Computed values

Task: estimate the SevenNet-0 (machine-learned potential) result for RuNiGeSi (P21/m).
Answer: incompressibility 167 GPa

Task: estimate the PET-OMat-S (machine-learned potential) result for HgZnS2 (P3m1).
Answer: incompressibility 58 GPa

Q: What does PET-OMAD-S (machine-learned potential) give for In8Al3GaP12 (P1)?
A: The incompressibility is 70 GPa.

Task: estimate the DFT-r2SCAN result for BaSrZrTiO6 (I-4).
Answer: incompressibility 169 GPa

Task: estimate the MACE-MPA-0 (machine-learned potential) result for Al2NP (R3m).
Answer: incompressibility 113 GPa

Task: estimate the MACE-MPA-0 (machine-learned potential) result for FeCoNi (Imm2).
Answer: incompressibility 172 GPa
As measured, FeCoNi (alloy, Fm-3m) has a bulk modulus of 177 GPa (from single-crystal sound velocities).

Q: What does DFT-PBEsol give for LiBeIrCu (F-43m)?
A: The incompressibility is 157 GPa.

Q: What does DFT-r2SCAN give for Na2HgSI (P4/mmm)?
A: The incompressibility is 23 GPa.

Q: What does SevenNet-0 (machine-learned potential) give for CoNi2Cu3 (P3m1)?
A: The incompressibility is 171 GPa.

Task: estimate the EAM (force field) result for Fe3W (Fm-3m).
Answer: incompressibility 247 GPa

Task: estimate the DFT (LDA) result for SnPbGe2Se4 (P4/mmm).
Answer: incompressibility 63 GPa

Task: estimate the rigid-ion Morse (force field) result for Ba4Si3GeO12 (P1).
Answer: incompressibility 38 GPa